a monoclinic AlGaInN3(010) slab (Cm) (14.7 Å film) was studied in r2SCAN+rVV10, where its theoretical electronic band gap equals 1.6 eV.
a tetragonal TiSrO3(100) slab (5.5 Å film) was studied in r²SCAN, where its theoretical electronic band gap equals 3.5 eV. Experimentally, bulk TiSrO3 (perovskite, I4/mcm) has a band gap of 3.26 eV (single crystal, 3 K, optical absorption).
Within HSE06, the (100) surface of KLaTiO4 (P4/nmm) (7.6 Å film) is found to have a theoretical electronic band gap of 4.4 eV. Experiment gives bulk KLaTiO4 (P4/nmm) a band gap of 4.09 eV (powder).
a L11 CuNi(10-10) slab (R-3m) (5.1 Å film) was studied in PBE, where its theoretical electronic band gap equals 0.0 eV.